Calculated properties

Calculations on C6H14F2N2O10Sn2 (P-1, triclinic) with r2SCAN+rVV10 yield a volume of 9.4 Å3/atom. In experiments on it, the volume is 9.83 Å³/atom (diffraction).
With MACE-MPA-0 (machine-learned potential), we obtain for MgVO3 (Cmcm, orthorhombic) (+0.8% (100) biaxial strain) a volume of 14.8 Å3/atom. As measured, unstrained MgVO3 (Cmmm) has a volume of 13.88 Å³/atom (diffraction).
Calculations on MnPd2In (I4/mmm, tetragonal) with LDA yield a volume of 15.0 Å3/atom.
Calculations on IrCu4Ag (P3m1, trigonal) (+1% uniaxial strain parallel to [11-20]) with BEEF-vdW yield a volume of 13.9 Å3/atom.
With GGA-PBEsol, we obtain for Al3N2As (Cmc21) (+2.25% biaxial strain in the (001) plane) a volume of 13.8 Å3/atom.
With PET-OMat-S (machine-learned potential), we obtain for AgFe2GaTe4 (P1, triclinic) (remark: not the ground state) a volume of 30.0 Å3/atom.
With r2SCAN+rVV10, we obtain for CuAsTe (Pbcn, orthorhombic) a volume of 24.4 Å3/atom.
Calculations on RuAl2 (Cmcm, orthorhombic) with GGA-PBEsol yield a volume of 13.7 Å3/atom.
With LDA, we obtain for W2MoTe6 (P-6m2, hexagonal) a volume of 24.8 Å3/atom.
Calculations on Sr4CaZn (P4/mmm, tetragonal) with GGA-PBEsol yield a volume of 41.6 Å3/atom.
Calculations on VHfCN (R3m, rhombohedral) with optB88-vdW yield a volume of 10.5 Å3/atom.
With GGA-PBEsol, we obtain for LiSbS2 (Pnma, orthorhombic) (under 3 GPa) a volume of 20.0 Å3/atom.